DFT results

r²SCAN predicts that CsMgCl3 (cesium magnesium chloride) (space group #166) has a volume of 27.5 Å3/atom. In experiments on AgAlS2 (P3m1), the volume is 18.14 Å³/atom (diffraction). PBEsol gives AgAlS2 (space group P3m1) a volume of 17.9 Å3/atom. r²SCAN predicts that InAlN2 (indium aluminum nitride) (space group #31) has a volume of 12.7 Å3/atom. r²SCAN predicts that AcH2 (actinium hydride) (space group #225) has a volume of 17.3 Å3/atom. PET-OMat-S (machine-learned potential) predicts that HfTa2Ge2Si4 (space group #21) has a volume of 15.7 Å3/atom. As measured, AgAl (R-3m) has a volume of 17.18 Å³/atom (diffraction). EAM (force field) gives AgAl intermetallic (space group #187) (remark: doubtful: it relaxed to a cell whose proportions differ from the given one's by over 8%) a volume of 16.9 Å3/atom. PET-OMat-S (machine-learned potential) gives BaHfCCl (space group R3m) a volume of 21.0 Å3/atom. PBEsol gives Pb2ZrTiO6 (lead zirconium titanium oxide) (space group #225) a volume of 13.1 Å3/atom. rigid-ion Morse (force field) gives Ca2TiSnO6 (calcium titanium tin oxide) (space group #146) a volume of 12.9 Å3/atom. In the lab, MgI2 (P-3m1) shows a volume of 34.18 Å³/atom (150 K, diffraction). r2SCAN+D3(BJ) predicts that CdI2-type MgI2 has a volume of 34.3 Å3/atom. PBE+D3(BJ) gives NbW3S5Te3 (space group #8) a volume of 20.3 Å3/atom. In experiments on NbS (P-6m2), the volume is 15.55 Å³/atom (diffraction). r²SCAN gives NbS (niobium sulfide) (space group #187) a volume of 15.6 Å3/atom. SevenNet-0 (machine-learned potential) predicts that FeNiB2 (space group I-4m2) has a volume of 8.1 Å3/atom. MACE-MPA-0 (machine-learned potential) predicts that ZrSi3O8 (space group P2/m) has a volume of 9.2 Å3/atom. Experimentally, TiB (Pnma) has a volume of 10.67 Å³/atom (diffraction). LDA gives TiB (titanium boride) (space group #62) a volume of 10.2 Å3/atom. As measured, GaTe (C2/m) has a volume of 29.94 Å³/atom (diffraction). rev-vdW-DF2 predicts that β-GaTe has a volume of 30.8 Å3/atom. r2SCAN+D3(BJ) gives HfZr2SnS8 (hafnium zirconium tin sulfide) (space group #8) a volume of 22.8 Å3/atom. Stillinger-Weber (force field) predicts that Hg2TeSe (space group #115) has a volume of 30.8 Å3/atom. r2SCAN+D3(BJ) gives Nb2W2S5Se3 (space group #6) a volume of 19.7 Å3/atom. As measured, MnZn3 (Pm-3m) has a volume of 14.38 Å³/atom (diffraction). PBE predicts that L12 MnZn3 (remark: not the ground state) has a volume of 13.8 Å3/atom. MACE-MPA-0 (machine-learned potential) predicts that Pb3Sn2Se2Te3 (space group #5) has a volume of 32.4 Å3/atom. PBEsol predicts that Pb6C4SnGe (space group #5) has a volume of 23.8 Å3/atom. PBEsol gives InBGa4Al6Sb12 (space group #8) a volume of 28.3 Å3/atom. PBE+D3(BJ) gives Mo2SSe3 (space group #12) a volume of 19.1 Å3/atom.